Computed values

LaPt4Zn [Cmmm] | HSE (remark: without LO-TO splitting) | highest optical phonon frequency at Γ: 238 1/cm
GaAl5N5P [R3] | SG4 (remark: without LO-TO splitting) | highest optical phonon frequency at Γ: 702 1/cm
SnTiO3 [P21/m] | rVV10 (remark: without LO-TO splitting) | highest optical phonon frequency at Γ: 751 1/cm [expt.: SnTiO3 (R-3): highest zone-centre phonon 706 cm⁻¹ (powder, 300 K, Raman)]
Sr2PtZn [Amm2] | GGA-PBEsol (remark: without LO-TO splitting) | highest optical phonon frequency at Γ: 180 1/cm
SnZnSeTe [Pm] | HSE (remark: without LO-TO splitting) | highest optical phonon frequency at Γ: 233 1/cm
TiMoS4 [R3m], on the lattice of ZrMoS4 | rVV10 (remark: without LO-TO splitting) | highest optical phonon frequency at Γ: 394 1/cm
Hf2MnAu [P4/mmm] | PET-OMat-S (machine-learned potential) (remark: without LO-TO splitting) | highest optical phonon frequency at Γ: 210 1/cm
BaSrAgBi [F-43m], at 6 GPa | PET-OMat-S (machine-learned potential) (remark: without LO-TO splitting) | highest optical phonon frequency at Γ: 113 1/cm
SrCuFeB2 [I-4m2] | GGA-PBEsol (remark: without LO-TO splitting) | highest optical phonon frequency at Γ: 625 1/cm
C49-TiSi2 | PET-OMat-S (machine-learned potential) (remark: without LO-TO splitting) | highest optical phonon frequency at Γ: 448 1/cm
GaAl3Sb3As [R3m] | GGA-PBEsol (remark: without LO-TO splitting) | highest optical phonon frequency at Γ: 351 1/cm
ScGaAlN3 [P3m1] | r²SCAN (remark: without LO-TO splitting) | highest optical phonon frequency at Γ: 725 1/cm